Calculated properties

NbO-type tungsten mononitride | DFT (PBEsol) | volume: 11.4 Å³/atom [observed: WN (P-6m2): volume = 10.23 Å³/atom (diffraction)]
AIS (space group No. 31) | r2SCAN meta-GGA | volume: 25.0 Å³/atom [observed: AgInS2 (R-3m): volume = 19.76 Å³/atom (diffraction)]
Cd5Se3Te2 (space group R3m), +0.75% uniaxial strain along [0001] | HSE06 hybrid DFT | volume: 31.5 Å³/atom
Al1 O1 Se2 Y1 (space group No. 129) | HSE06 hybrid DFT | volume: 19.1 Å³/atom
Mg3 S4 Sn1 (space group No. 123) | HSE06 hybrid DFT | volume: 19.6 Å³/atom
Cd1 Hg4 S1 Se2 Te2 (space group No. 8) | r2SCAN meta-GGA | volume: 30.9 Å³/atom
boron monophosphide (space group No. 42) | r²SCAN+rVV10 | volume: 16.8 Å³/atom [observed: BP (F-43m): volume = 11.68 Å³/atom (diffraction)]
MnP-type vanadium(II) sulfide | HSE06 hybrid DFT | volume: 13.3 Å³/atom [observed: volume = 14.11 Å³/atom (diffraction)]